crystal	space group	system	functional	remark	result	measured
Cr2O3	R-3c, No. 167	-2.25% uniaxial strain along [0001], other dimensions held	DFT-PBEsol	-	largest local spin magnetic moment μ_spin 2.491 μ_B; E(ε) − E(0) 5.691 meV atom⁻¹; axial stress under uniaxial loading (tensile positive) -8.110 GPa	unstrained Cr2O3 (R-3c): ordered moment = 2.48 μB (for Cr, by spherical neutron polarimetry)
H2PbNi2As2O10	C2/m, No. 12	-	DFT (LDA)	not the ground state	largest local spin magnetic moment μ_spin 0.713 μ_B	-
HfVO4	P-4m2, No. 115	-	DFT-PBEsol	-	largest local spin magnetic moment μ_spin 1.037 μ_B	-
MnS2	R-3m	-	DFT-r2SCAN	-	largest local spin magnetic moment μ_spin 3.064 μ_B	MnS2 (pyrite, Pa-3): ordered moment = 5 μB (for Mn)
β-Cu2P2O7	C2/m	-	DFT-r2SCAN	-	largest local spin magnetic moment μ_spin 0.726 μ_B	-
Ba2LaCu3O6	P4/mmm, No. 123	on the lattice of Ba2LaAg3O6	DFT-PBE	-	largest local spin magnetic moment μ_spin 0.000 μ_B	-
KCoO2	Cmme, No. 67	+2% biaxial strain in the (110) plane	DFT-PBEsol	-	largest local spin magnetic moment μ_spin 2.542 μ_B; E(ε) − E(0) 4.498 meV atom⁻¹; mean in-plane stress σ∥ (positive = tensile) 2.699 GPa	-
BiMnVO6	P42nm, No. 102	-	DFT-r2SCAN	-	largest local spin magnetic moment μ_spin 3.420 μ_B	-
Hf3VN4	Pm-3m	on the lattice of Hf3TiN4	DFT-r2SCAN	doubtful	largest local spin magnetic moment μ_spin 2.212 μ_B; Poisson's ratio (Hill) 0.231; longitudinal wave speed cL in a polycrystal 6.603 km s⁻¹; transverse sound velocity vt of the polycrystalline aggregate 3.906 km s⁻¹; θD from elastic constants 577.8 K	-
olivine MgMnSiO4	-	-	DFT-r2SCAN	-	largest local spin magnetic moment μ_spin 4.570 μ_B	-
Y3ZrFe14B6	P6/mmm, No. 191	-	DFT-PBE	-	largest local spin magnetic moment μ_spin 2.340 μ_B	-
CrN	I4/mmm	at 10 GPa	DFT-HSE06	-	largest local spin magnetic moment μ_spin 2.644 μ_B	CrN (orthorhombic antiferromagnetic, Pnma) at ambient pressure: ordered moment = 2.36 μB (for Cr, neutron diffraction)